Simulation summary

rhombohedral HfSi2N4 (R-3) by DFT (r2SCAN) => volume 12.0 Å³ per atom
hexagonal iron monostannide by DFT (r2SCAN) => volume 18.4 Å³ per atom [measured: volume = 18.15 Å³/atom (diffraction)]
trigonal InAuMgSe2 (P3m1) by r2SCAN+rVV10 => volume 28.7 Å³ per atom
rhombohedral RuSnBaO5 (R-3m) by DFT (r2SCAN) => volume 12.8 Å³ per atom
monoclinic SnCu3BiS4 (Cm) by r2SCAN+rVV10 => volume 20.8 Å³ per atom
foordite tin niobate by DFT (r2SCAN) => volume 13.0 Å³ per atom [measured: volume = 12.87 Å³/atom (diffraction)]
monoclinic Nb4Si (C2/m) by DFT (r2SCAN) => volume 17.1 Å³ per atom
tetragonal LaCaO2 (I4_1/amd) by DFT (r2SCAN) => volume 15.6 Å³ per atom
orthorhombic BeRbSb (Pnma) by r2SCAN+rVV10 => volume 30.9 Å³ per atom
Ba3Sb2 (Pnma) by r2SCAN+rVV10 => volume 43.3 Å³ per atom
hexagonal MgCa2O3 (P6_3/mmc) by DFT (r2SCAN) => volume 12.2 Å³ per atom
tetragonal Ru2MgO6 (P4_2/mnm) by DFT (r2SCAN) => volume 10.6 Å³ per atom
tetragonal niobium(IV) oxide (P-4) by r2SCANh => volume 14.8 Å³ per atom [measured: NbO2 (I41/a): volume = 11.72 Å³/atom (diffraction)]
tetragonal AlPdAg2 (P4/nmm) by DFT (r2SCAN) => volume 15.9 Å³ per atom
YTaF8 (P21) by r2SCAN+rVV10 => volume 12.8 Å³ per atom
orthorhombic MoBiO4 (Cmc2_1) by r2SCAN+rVV10 => volume 12.9 Å³ per atom
ZnRh2O5 (Pmn21) by DFT (r2SCAN) => volume 10.7 Å³ per atom
AcIrP (P213) by DFT (r2SCAN) => volume 22.1 Å³ per atom
Ga2GeO5 (P2/m) by DFT (r2SCAN) => volume 10.5 Å³ per atom
trigonal Nb3N2 (P-31m) by DFT (r2SCAN) => volume 12.4 Å³ per atom
orthorhombic ordered Zr2.5Ti0.5N (Pmma) by DFT (r2SCAN) => volume 17.4 Å³ per atom
trigonal SnGe2O5 (P-3) by r2SCAN+rVV10 => volume 12.6 Å³ per atom
rhombohedral Mo3NaCs2O9F3 (R3) by r2SCAN+rVV10 => volume 16.1 Å³ per atom
hexagonal AlCu3As2 (P6_3/mmc) by r2SCAN+rVV10 => volume 15.6 Å³ per atom
rhombohedral ReTiBiKO6 (R3m) by hybrid DFT (HSE06) => volume 12.8 Å³ per atom
monoclinic V2ZrO6 (C2/c) by r2SCAN+U => volume 10.5 Å³ per atom
Sb2SiS6 (P-1) by r2SCAN+rVV10 => volume 25.6 Å³ per atom
NbNF2 (Pnma) by r2SCAN+rVV10 => volume 12.8 Å³ per atom
Mg3V5O8 (P42/mmc) by r2SCAN+U => volume 9.8 Å³ per atom
monoclinic InAg2Ge (P2_1/m) by DFT (r2SCAN) => volume 20.2 Å³ per atom
monoclinic GeNbO4 (Cc) by DFT (r2SCAN) => volume 12.8 Å³ per atom
monoclinic Bi2HgAu2Cs2 (C2/m) by HSEsol => volume 45.6 Å³ per atom